Simulation summary

- FeCoB2 in Amm2, +1% uniaxial strain along [100]: DFT-LDA density of electronic states g(E) within roughly 0.2 eV on either side of the Fermi level 0.685 states/eV per atom, mean Fermi velocity ⟨vF⟩ 1.967 10⁵ m/s, spin polarization near EF -33.93 %, highest spin moment of any atom 0.813 μB
- tetragonal ordered Cs0.5Rb0.5Cl in P4/mmm, no. 123, -1% (001) biaxial strain: DFT (PBE) (remark: without LO-TO splitting) ω_max(Γ) 145 cm-1
- trigonal Al3As2Sb in P3m1, no. 156, +0.5% (0001) biaxial strain: DFT (PBEsol) hole effective mass (harmonic mean over directions) 0.269 m_e, strain energy Es 0.510 meV/atom, mean in-plane stress σ∥ (positive = tensile) 0.692 GPa
- CdSn3O4 in Pmm2, at 4.5 GPa: PBE+D3(BJ) volume per atom 16 Å3/atom
- monoclinic In3Al2BN6 in Cm, no. 8: DFT-LDA volume per atom 12 Å3/atom
- In2GaAl2N5 in R3m, +2.4% biaxial strain in the (0001) plane, other dimensions held: DFT (PBEsol) avg. NN distance rNN 1.967 Å, shortest Al–neighbor distance in the first coordination shell 1.878 Å, distance from Al to its farthest first-shell neighbor 2.014 Å
- tetragonal V5B2Si in I4/mcm, no. 140, uniaxial [110] strain of +1%: MACE-MPA-0 (machine-learned potential) strain energy Es 1.167 meV/atom, uniaxial normal stress (compression negative) 3.301 GPa
- cubic ordered Si0.875Ge0.125 in P-43m, no. 215, +1.2% (001) biaxial strain: PET-MAD-S 1.6 (machine-learned potential) strain energy Es 2.722 meV/atom, mean in-plane stress σ∥ (positive = tensile) 1.723 GPa
- monoclinic intermetallic PtCu2 in C2/m, no. 12, +3% (001) biaxial strain: MEAM (force field) strain energy Es 14.85 meV/atom, mean in-plane stress σ∥ (positive = tensile) 5.968 GPa
- rhombohedral ordered Nb0.75Ta0.25C in R-3m, no. 166: DFT (PBE) volume per atom 11 Å3/atom
- ZnBi2Te4 (zinc bismuth telluride), atomically thin sheet: DFT (PBEsol) hole effective mass (harmonic mean over directions) 0.398 m_e
- WS2 in P63/mmc, +0.75% uniaxial strain along [1-100]: DFT-LDA hole effective mass (harmonic mean over directions) 0.617 m_e [experiment: WS2 (single-layer 2H, P63/mmc): hole mass 0.45 m_e (monolayer, doped, 85 K, ARPES)]
- monoclinic TiTaVSi6 (titanium tantalum vanadium silicide) in P2, no. 3, uniaxial [010] strain of +1%: r2SCAN meta-GGA computed band gap 0.0 eV
- Ge8SSe7 in Pm: DFT (PBE) hole effective mass (harmonic mean over directions) 0.393 m_e
- tetragonal TlAl2CAs in P4mm, no. 99, +1% (001) biaxial strain: DFT (PBE) (remark: doubtful) density of electronic states g(E) within roughly 0.2 eV on either side of the Fermi level 0.072 states/eV per atom
- rhombohedral ordered LiTa0.5Nb0.5O3 in R3, no. 146, -2.4% (0001) biaxial strain: DFT (PBE) computed minimum direct band gap 3.653 eV
- rhombohedral MgGeN2 in R-3m, no. 166, -2% (0001) biaxial strain: DFT (PBEsol) computed band gap 2.5 eV [experiment: MgGeN2 (Pna21): band gap 4.28 eV (film, optical transmittance)]
- hexagonal ordered KHg0.5Zn0.5As in P-6m2, no. 187: DFT (PBEsol) volume per atom 28 Å3/atom
- rock-salt LaS in Fm-3m: DFT (PBE) density of electronic states g(E) within roughly 0.2 eV on either side of the Fermi level 0.578 states/eV per atom, mean Fermi velocity ⟨vF⟩ 6.896 10⁵ m/s
- monoclinic InGa2N3 (indium gallium nitride) in Cm, no. 8, Cm site ordering, fraction of unlike pairs = 44%: PET-OMAD-S (machine-learned potential) volume per atom 13 Å3/atom
- wurtzite InN in P63mc, no. 186: DFT (PBEsol) (remark: without LO-TO splitting) ω_max(Γ) 562 cm-1 [experiment: InN (F-43m): highest zone-centre phonon 457 cm⁻¹ (film, Raman scattering)]
- ringwoodite (Mg2SiO4), uniaxial [001] strain of +2%: PET-OMAD-S+D3(BJ) (machine-learned potential) volume per atom 9 Å3/atom [experiment: unstrained Mg2SiO4 (Fd-3m): volume 9.36 Å³/atom (diffraction)]
- rhombohedral Li2NbOsO6 (lithium niobium osmium oxide) in R3, no. 146, -2.4% biaxial strain parallel to (0001), zero out-of-plane strain: DFT (PBE) total magnetic moment per atom 0.2 μB per atom
- Bh CoPt in P-6m2, at 6 GPa: DFT-LDA total magnetic moment per atom 1.1 μB per atom [experiment: CoPt (CuAu type, P4/mmm) at ambient pressure: saturation moment per atom 1 μB (0 K, ordered state)]
- ordered Sn0.5Ge0.5S0.5Se0.5, atomically thin sheet, -1% uniaxial strain along the shortest lattice vector: GLLB-SC computed minimum direct band gap 1.674 eV
- V2InC in P63/mmc: DFT (PBEsol) volume per atom 13 Å3/atom
- Ga3AlSbPAs2 in Pm, +0.75% biaxial strain in the (001) plane: DFT (PBEsol) distance from Al to its farthest first-shell neighbor 2.495 Å, lattice strain Δd/d0 of the (001) planes -0.414 %
- trigonal intermetallic NiCuAl in P3m1, no. 156: DFT (PBE) density of electronic states g(E) within roughly 0.2 eV on either side of the Fermi level 0.533 states/eV per atom, mean Fermi velocity ⟨vF⟩ 4.898 10⁵ m/s
- rhombohedral RuCo2NiSi8 (ruthenium cobalt nickel silicide) in R3m, no. 160, +2.25% biaxial strain parallel to (0001), zero out-of-plane strain: DFT (PBE) (remark: doubtful) strain energy Es 14.96 meV/atom
- tetragonal Pb3ZrNb2O9 (lead zirconium niobium oxide) in P4mm, no. 99, uniaxial [001] strain of +0.8%: DFT (PBEsol) lattice constant a 4.070 Å, length of lattice vector c 12.39 Å, ρ 8.434 g cm⁻³, avg. NN distance rNN 2.146 Å, shortest O–neighbor distance in the first coordination shell 1.966 Å, distance from O to its farthest first-shell neighbor 2.224 Å
- orthorhombic ordered SrHf0.5Ti0.5O3 in Amm2, no. 38: rVV10 volume per atom 14 Å3/atom
- Ta2Ru2Ni3Si8 in R3m, +0.5% biaxial strain in the (0001) plane: DFT (PBEsol) density of electronic states g(E) within roughly 0.4 eV on either side of the Fermi level 0.472 states/eV per atom, strain energy Es 0.416 meV/atom, mean in-plane stress σ∥ (positive = tensile) 0.895 GPa